Simulation summary

| compound | symmetry | functional | average volume per atom [Å3/atom] | observed |
|---|---|---|---|---|
| orthorhombic HfGe24Si11O72 | #16 | r2SCAN | 15.2 | - |
| cubic Sn2TlKO3 | #198 | r2SCAN | 21.6 | - |
| Hf2ZrTa4N8 | P2/m | PBEsol | 11.4 | - |
| triclinic Na3LiC4O8 | #1 | r2SCAN | 11.2 | - |
| Na6BaTi8O20 | R-3 | r2SCAN+U | 12.0 | - |
| triclinic Ga8Li5NaSb2Te12 | #1 | r2SCAN | 30.3 | - |
| cubic Bi2Rh | #205 | r2SCAN+rVV10 | 24.4 | Bi2Rh (P21/c): volume = 24.14 Å³/atom (diffraction) |
| Cu2Ga4O7 | C2/m | r2SCAN+U+rVV10 | 10.8 | - |
| tetragonal Nb4LiK3O12 | #99 | r2SCAN | 12.9 | - |
| orthorhombic BSCl | #62 | optB86b-vdW | 17.1 | - |
| rhombohedral CoAc2Si | #160 | optB86b-vdW | 28.7 | - |
| BiVWO7 | P-1 | r2SCAN+rVV10 | 12.8 | - |
| CoFe5N6 | C2 | r2SCAN | 10.7 | - |
| tetragonal SnHgAg2S4 | #121 | r2SCAN | 24.7 | - |
| cubic Ga3FeO6 | #206 | r2SCAN+U | 10.1 | - |
| orthorhombic MoCr2O6 | #60 | r2SCAN+U | 10.2 | - |